{"compound": "MoReSTe3", "space_group": "P3m1", "method": "rev-vdW-DF2", "volume [Å³/atom]": 23.3}
{"compound": "RbTl2Bi", "space_group": "Fm-3m", "method": "PBE", "volume [Å³/atom]": 35.6}
{"compound": "Ca2MnMoSb4", "space_group": "P-4m2", "system": "pressurized to 6 GPa", "method": "PBE", "remark": "doubtful", "volume [Å³/atom]": 22.7}
{"compound": "GaInPSb", "space_group": "R3m", "system": "-1.6% uniaxial strain along [0001]", "method": "PET-MAD-S 1.6 (machine-learned potential)", "volume [Å³/atom]": 26.9}
{"compound": "NaAgSe", "space_group": "Pmmm", "system": "pressurized to 15 GPa", "method": "PBEsol", "volume [Å³/atom]": 21.0}
{"compound": "In3Cu5O4", "space_group": "C2", "system": "-2% (001) biaxial strain", "method": "r2SCAN", "volume [Å³/atom]": 16.4}
{"compound": "ordered KTa0.5Nb0.5O3", "space_group": "P4mm", "method": "r2SCAN", "volume [Å³/atom]": 12.8}
{"compound": "Sn3S2Se", "space_group": "P-3m1", "method": "PBEsol", "volume [Å³/atom]": 24.5}
{"compound": "ordered NbAs0.75P0.25", "space_group": "P1", "system": "P1 configuration, 38% heteroatomic pairs", "method": "r2SCAN", "volume [Å³/atom]": 17.2}
{"compound": "CsCl-type YZn", "system": "pressurized to 6 GPa", "method": "PET-OMat-S (machine-learned potential)", "volume [Å³/atom]": 21.0, "measured": "YZn (Pm-3m) at ambient pressure: volume 22.56 Å³/atom (diffraction)"}
{"compound": "ordered In0.5Ga0.25Al0.25N", "space_group": "Cm", "system": "-2% strain applied along the [100] axis", "method": "GFN1-xTB (tight binding)", "volume [Å³/atom]": 14.7}
{"compound": "ordered Zn0.5Cd0.5O", "space_group": "P4/mmm", "system": "+3.6% (100) biaxial strain", "method": "r2SCAN", "volume [Å³/atom]": 12.0}
{"compound": "YInAl2N4", "space_group": "Pmmm", "method": "PBEsol", "volume [Å³/atom]": 11.3}
{"compound": "LiHF2 (lithium hydrogen difluoride)", "space_group": "R-3m", "method": "r2SCAN+D4", "volume [Å³/atom]": 8.2}
{"compound": "LiC", "space_group": "Immm", "system": "-1.5% strain applied along the [001] axis", "method": "PET-MAD-S 1.6 (machine-learned potential)", "volume [Å³/atom]": 11.6, "measured": "unstrained LiC (Immm): volume 11.99 Å³/atom (diffraction)"}
{"compound": "monoclinic strontium dicarbide", "method": "PBE", "volume [Å³/atom]": 19.6, "measured": "volume 19.25 Å³/atom (diffraction)"}